Calculated properties

crystal  symmetry  method  result  lab value
trigonal KNa$_2$Nb$_3$O$_9$  P3c1  r2SCAN+rVV10, for one domain at 0 K  unsigned longitudinal piezoelectric modulus d in the c direction 13.7 pC/N  -
AlNb(CN2)4  P2/c  r2SCAN+D4  magnetic moment per atom 0.00 μB/atom  -
Rb2OTe  P31m  r2SCAN with independent particles and HSE06's gap, at 589 nm  refractive-index anisotropy Δn at 589 nm (when below the direct energy gap) 0.056; refractive index n at 589 nm (below the direct band gap) 2.07  -
monoclinic SrCaPb$_2$S$_4$  P2$_1$/m  DFT-r2SCAN  volume 26.1 Å³ per atom  -
BaCaGe  Pnma  DFT-r2SCAN  volume 33.4 Å³ per atom  -
hexagonal Cs$_6$CdTe$_4$  P6$_3$mc  r2SCAN+rVV10  magnetic moment per atom 0.00 μB/atom  -
HgBr2  R-3m  DFT-HSE06  calculated minimum direct band gap 3.57 eV  HgBr2 (Cmc21): band gap = 3.3 eV
monoclinic BiBr  C2/m  rev-vdW-DF2  formation energy from the elements -0.46 eV/atom  -
SrGa4  I4/mmm  DFT-r2SCAN  formation energy from the elements -0.48 eV/atom  -
CaGeO3 perovskite  Pnma  DFT-r2SCAN  ε$_∞$ (r2SCAN) 4.08  -
ThSb  Fm-3m  DFT-PBEsol  lowest principal resistivity ρ$_{min}$ at 300 K (phonon scattering only) 18.59 micro-ohm cm; maximum-to-minimum directional resistivity ratio 1.00; resistivity due to phonon scattering at 77 K, calculated with Ziman's formula 3.92 micro-ohm cm; phonon-limited (1/ρ)(dρ/dT) at T = 300 K 0.34 % per K; Drude relaxation time at 300 K 11.6 fs; plasma frequency (PBEsol) 4.77 eV  -
rhombohedral InSBr  R3m  optB86b-vdW  formation energy from the elements -0.71 eV/atom  -
LiPtAl2  Fm-3m  r2SCAN, from the optical spectrum  plasma frequency of the Drude term 7.14 eV  -
Y5As2O10(N3)  C2/m  r2SCAN+rVV10  total (electronic + ionic) dielectric constant 13.0  -
orthorhombic LiCaCd  Pnma  DFT-r2SCAN  solar absorptance of a flat surface 20 %; LSPR quality factor −ε′/ε″ (λ = 350 nm) 0.80; reflectance at 350 nm 43 %; visible light transmittance of a film 10 nm thick 49 %; reflectivity difference ΔR between polarisations at λ = 350 nm 33 points; plasma frequency anisotropy ω$_p$,mid/ω$_p$,max along the principal axes 0.90  -
Cs2NaSbCl6 double perovskite  Fm-3m  HSE06+D3  calculated bandgap 3.88 eV  -
Bi2Pt3Se6  P3m1  DFT-r2SCAN  magnetic moment per atom 0.00 μB/atom  -
CdThSe3  Cmcm  DFT-r2SCAN  high-frequency dielectric constant 8.89; frequency of the softest optical mode at the Brillouin-zone center 14 cm^-1; frequency of the highest phonon mode 235 cm^-1  -
rhombohedral CdCN$_2$  R-3m  DFT-r2SCAN  mass density 4.79 g/cm^3; decomposition energy (negative if stable) -13 meV per atom; cohesive energy of the solid 4.59 eV/atom  -
ScRhH3  Pnma  DFT-r2SCAN  volume 8.6 Å³ per atom  -
tetragonal Sr$_4$SiAs$_4$  I-42m  DFT-HSE06  calculated minimum direct band gap 1.43 eV  -
ZrTi2S6  R-3  r2SCAN+rVV10  formation energy from the elements -1.59 eV/atom  -
hexagonal RbKNa$_2$Te$_4$  P-6m2  DFT-r2SCAN  calculated bandgap 0.36 eV  -
CaHgSn2O6  Pmn21  DFT-r2SCAN  compression modulus 173 GPa  -